Calculated properties

Experimentally, LiN3 (C2/m) has a bulk modulus of 19.1 GPa (equation of state).
Task: estimate the r2SCAN0, Reuss's bound, as under hydrostatic pressure result for LiN3 (C2/m).
Answer: B0 36 GPa

In the lab, SrGeO3 (Pm-3m) shows a bulk modulus of 203 GPa (powder, synchrotron X-ray diffraction at 22-55 GPa).
Task: estimate the PET-MAD, Reuss's bound at 300 K, on a structure that the potential relaxed and DFT didn't result for perovskite SrGeO₃.
Answer: B0 176 GPa

Measurements on ScAlO3 (Pnma) find a bulk modulus of 218 GPa (GdFeO3-type perovskite, isothermal, from high-pressure compression).
Q: What does revPBE give for ScAlO3 perovskite (Pnma)?
A: The B0 is 194 GPa.

When Be3Al2Si6O18 (P6/mcc) is measured, the bulk modulus is 170 GPa (beryl, single crystal, isothermal, single-crystal XRD compression).
Q: What does r2SCAN0 give for Be₃Al₂Si₆O₁₈ (#192)?
A: The B0 is 196 GPa.

In the lab, PtAs2 (Pa-3) shows a bulk modulus of 224 GPa (cubic pyrite, powder, synchrotron X-ray diffraction in diamond anvil cell).
Q: What does DFT-PBEsol give for PtAs2 (Pa-3)?
A: The B0 is 156 GPa.

As measured, MnWO4 (P2/c) has a bulk modulus of 131 GPa (single crystal, high-pressure single-crystal diffraction of Macavei and Schulz).
Task: estimate the RPBE, under hydrostatic pressure result for MnWO4 (P2/c).
Answer: B0 89 GPa

Q: What does B3LYP give for BaMnF4 (Cmc21)?
A: The B0 is 56 GPa.

Measurements on CdF2 (Fm-3m) find a bulk modulus of 106 GPa.
Q: What does revPBE+D3 give for fluorite CdF2 (Fm-3m)?
A: The B0 is 92 GPa.